DFT results

Q: What does the RPA on formation and cohesion (on r²SCAN's orbitals) give for LaPd₂Sb₂ (P4/nmm)?
A: The formation energy by the RPA is -0.928 eV per atom.

Task: estimate the the RPA on formation and cohesion (on r²SCAN's orbitals) result for KLiBaZnF₆ (F4̄3m).
Answer: formation energy by the RPA -3.282 eV per atom

Task: estimate the the RPA on formation and cohesion (on r²SCAN's orbitals) result for Ti₆MnRu₅ (Immm) (remark: from hcp Ti and α-Mn).
Answer: formation energy by the RPA -0.689 eV per atom

Task: estimate the the RPA on formation and cohesion (on r²SCAN's orbitals) result for Ti3ZnN (Pm-3m) (remark: from hcp Ti).
Answer: formation energy by the RPA -0.883 eV per atom

Task: estimate the the RPA on formation and cohesion (on r²SCAN's orbitals) result for TiFe (Pm-3m) (remark: from hcp Ti).
Answer: formation energy by the RPA -0.355 eV per atom
When it is measured, the formation enthalpy is -45 kJ/mol, or -0.2332 eV/atom (298 K, solution calorimetry in liquid Al).

Q: What does the RPA on formation and cohesion (on r²SCAN's orbitals) give for TiVH₄ (R3̄m) (remark: from hcp Ti)?
A: The formation energy by the RPA is -0.29 eV per atom.

Task: estimate the the RPA on formation and cohesion (on r²SCAN's orbitals) result for Ca5La (P-6m2).
Answer: formation energy by the RPA 0.04 eV per atom

Q: What does the RPA on formation and cohesion (on r²SCAN's orbitals) give for K₃SiTe₃ (C2/m)?
A: The formation energy by the RPA is -0.98 eV per atom.

Task: estimate the the RPA on formation and cohesion (on r²SCAN's orbitals) result for RaBrCl (Pnma).
Answer: formation energy by the RPA -2.67 eV per atom and cohesive energy by the RPA 3.90 eV per atom

Q: What does the RPA on formation and cohesion (on r²SCAN's orbitals) give for Fe₄Al₃Si (I4/mmm)?
A: The formation energy by the RPA is -0.182 eV per atom and the cohesive energy by the RPA is 4.06 eV per atom.

Task: estimate the the RPA on formation and cohesion (on r²SCAN's orbitals) result for Zr₅Te₄ (I4/m) (remark: from hcp Zr).
Answer: formation energy by the RPA -0.95 eV per atom

Q: What does the RPA on formation and cohesion (on r²SCAN's orbitals) give for V₂FeSi (Ama2)?
A: The formation energy by the RPA is -0.37 eV per atom.